Calculated properties

At the PET-MAD-S 1.6 (machine-learned potential) level, NbZrCN [P3m1, No. 156] shows an elastic constant C44 of 139.6 GPa, a Poisson's ratio νH in the Hill approximation of 0.243, a longitudinal sound velocity vl (polycrystalline) of 8.024 km/s, an isotropic aggregate VS of 4.675 km/s and a Debye characteristic temperature from elastic data of 680.2 K. At the PET-OMAD-S (machine-learned potential) level, α-LiAlO2 [R-3m] (remark: without LO-TO splitting) shows a highest phonon wavenumber at q = 0 (without LO–TO splitting) of 690 cm⁻¹. At the DFT-PBEsol level, Ni₂YP₂ [I4/mmm, No. 139] shows an ab-plane electron-phonon resistivity at 300 K of 18.76 μΩ·cm, a phonon-induced electrical resistivity in the c direction at 300 K of 12.40 μΩ·cm, an electron-phonon coupling parameter of 0.252 and an electronic mean free path ℓ at 300 K of 10.67 nm. At the PBEsol on HSE06 bands+SOC level, ordered In₀.₅Al₀.₅N [R3̄m, No. 166] (-1% biaxial strain in the (0001) plane) shows an orientation-averaged electron mobility at 300 K of 948.5 cm²/(V s), an electron mobility at 300 K averaged over directions in the strained plane of 876.3 cm²/(V s), an electron drift mobility at 300 K, perpendicular to the strain plane of 1093 cm²/(V s), a directionally averaged hole mobility at 300 K of 39.82 cm²/(V s), a ⟨μh⟩ in the strained plane (300 K) of 32.22 cm²/(V s) and a hole mobility perpendicular to the strained plane at 300 K of 55.01 cm²/(V s). At the SevenNet-l3i5 (machine-learned potential) level, ReW [Pm3̄m, No. 221] shows an atomic volume of 16 Å³/atom. According to PET-OMAD-S (machine-learned potential), W₂TaMo [P4/mmm, No. 123] has a compression modulus of 258 GPa. At the DFT-PBE level, Al₂RuTa [I4̄m2, No. 119] shows an atomic volume of 15 Å³/atom. According to DFT-PBEsol, ordered AlP₀.₅As₀.₅ [P4̄m2, No. 115] (+4.5% biaxial strain in the (001) plane, other dimensions held) has a computed energy gap of 1.2 eV. At the DFT-PBEsol level, argutite (GeO₂) shows an a-axis lattice constant of 4.421 angstrom, a cell length c of 2.883 angstrom, a theoretical density of 6.165 g/cc, a mean nearest-neighbour (NN) spacing of 1.883 angstrom, a minimum first-shell distance around O of 1.883 angstrom and a longest O bond length in the first coordination shell of 1.915 angstrom. In experiments on it, a = 4.395, c = 2.859 Å (rutile) and the density is 6.239 g/cm³ (α, tetragonal, 293 K). According to rev-vdW-DF2, BN [Fmm2, No. 42] (at 1 GPa) has an atomic volume of 9 Å³/atom. In the lab, BN (F-43m) at ambient pressure shows a volume of 5.91 Å³/atom (diffraction). According to DFT (LDA), SiC [P6₃/mmc, No. 194] has a computed energy gap of 0.0 eV. Measurements on SiC (4H, P63mc) find a band gap of 3.26 eV (below 5 K). At the DFT-PBEsol level, hexagonal La₂O₃ [P3̄m1, No. 164] (at 8 GPa) shows an a-axis lattice constant of 3.873 angstrom, a cell length c of 5.795 angstrom, a theoretical density of 7.188 g/cc, a mean nearest-neighbour (NN) spacing of 2.387 angstrom, a minimum first-shell distance around La of 2.325 angstrom and a longest La bond length in the first coordination shell of 2.634 angstrom. As measured, La2O3 (P-3m1) at ambient pressure has a = 3.93, c = 6.12 Å (powder X-ray diffraction) and a density of 6.51 g/cm³ (theoretical full density).